Calculations on spinel MgSc2Se4 (space group Fd-3m) with mBJ yield a mean electron mass of 0.60 electron masses.
In the lab, Ag3PS4 (Pmn21) shows a band gap of 2.43 eV (powder, diffuse reflectance). Calculations on silver thiophosphate (Ag₃PS₄) (space group No. 31) with DFT-HSE06 yield a calculated widest gap near the Fermi level of 2.296 eV and a calculated gap between filled and empty levels of 2.296 eV.